theta-TaN (space group P-6m2), -2.4% biaxial strain in the (0001) plane by DFT (PBEsol) → lattice constant a 2.854 Å, unit-cell parameter c 2.898 Å, calculated density 15.84 g/cm³, mean NN distance 2.194 Å, shortest bond length from Ta to its first coordination sphere 2.194 Å, distance from tantalum to the furthest atom in its first coordination sphere 2.194 Å; vs experiment: unstrained TaN (P-6m2): a = 2.938, c = 2.883 Å (diffraction); unstrained TaN (hexagonal): density = 14.36 g/cm³ (X-ray density)
tetragonal Pt2ZnAg (space group P4/mmm, no. 123) by DFT (PBEsol) → lattice constant a 3.955 Å, unit-cell parameter c 3.820 Å, calculated density 15.66 g/cm³, mean NN distance 2.749 Å, shortest bond length from Ag to its first coordination sphere 2.749 Å, distance from silver to the furthest atom in its first coordination sphere 2.796 Å
trigonal NbMo7N8 (space group P3m1, no. 156), [0001] axis strained uniaxially by -1% by DFT (PBE) → lattice constant a 5.782 Å, unit-cell parameter c 5.629 Å, calculated density 8.934 g/cm³, mean NN distance 2.159 Å, shortest bond length from Mo to its first coordination sphere 2.152 Å, distance from molybdenum to the furthest atom in its first coordination sphere 2.213 Å
hexagonal NdNiPdAl3 (space group P63/mmc, no. 194) by DFT (PBEsol) → lattice constant a 5.356 Å, unit-cell parameter c 8.154 Å, calculated density 6.398 g/cm³, mean NN distance 2.648 Å, shortest bond length from Ni to its first coordination sphere 2.559 Å, distance from nickel to the furthest atom in its first coordination sphere 2.559 Å
monoclinic BaCoFeF7 (space group C2, no. 5) by PBE+U → lattice constant a 10.98 Å, cell length b 10.04 Å, unit-cell parameter c 5.689 Å, cell angle beta (conventional cell) 117.8 degrees
GeSb2S4 (space group I-4m2), at 1 GPa by DFT (PBE) → lattice constant a 5.471 Å, unit-cell parameter c 10.82 Å, calculated density 4.556 g/cm³, mean NN distance 2.706 Å, shortest bond length from S to its first coordination sphere 2.686 Å, distance from sulfur to the furthest atom in its first coordination sphere 2.735 Å
Ti2CoNi3Si6 (space group Amm2), +2% uniaxial strain along [001] by DFT (PBEsol) → lattice constant a 3.823 Å, cell length b 10.91 Å, unit-cell parameter c 7.853 Å, calculated density 5.059 g/cm³, mean NN distance 2.342 Å, shortest bond length from Ni to its first coordination sphere 2.338 Å
rhombohedral GaB4N3P2 (space group R3m, no. 160) by DFT (PBEsol) → lattice constant a 2.961 Å, unit-cell parameter c 36.72 Å, calculated density 3.875 g/cm³, mean NN distance 1.669 Å, shortest bond length from Ga to its first coordination sphere 1.879 Å, distance from gallium to the furthest atom in its first coordination sphere 1.879 Å
tetragonal Nb4N3, (001) biaxial strain, ε = +1% by DFT (PBEsol) → lattice constant a 4.396 Å, unit-cell parameter c 8.533 Å, calculated density 8.332 g/cm³, mean NN distance 2.144 Å, shortest bond length from Nb to its first coordination sphere 2.133 Å, distance from niobium to the furthest atom in its first coordination sphere 2.198 Å; vs experiment: unstrained Nb4N3 (γ, I4/mmm): a = 4.386, c = 8.683 Å; unstrained NbN0.75 (alloy, γ, I4/mmm): density = 8.32 g/cm³ (pycnometric)
monoclinic CoPt2PdSi4 (space group Pm, no. 6) by r2SCAN meta-GGA → lattice constant a 5.402 Å, cell length b 3.496 Å, unit-cell parameter c 5.957 Å, calculated density 9.859 g/cm³, mean NN distance 2.353 Å, cell angle beta (conventional cell) 90.25 degrees
cubic HgBi3 (space group Pm-3m, no. 221) by DFT-LDA → lattice constant a 4.824 Å, calculated density 12.24 g/cm³, mean NN distance 3.411 Å
SrZrTe6, two-dimensional crystal by DFT (PBEsol) → lattice constant a 4.298 Å, mean NN distance 3.067 Å, out-of-plane distance between the outermost atoms 9.143 Å, shortest bond length from Zr to its first coordination sphere 2.953 Å, distance from zirconium to the furthest atom in its first coordination sphere 3.178 Å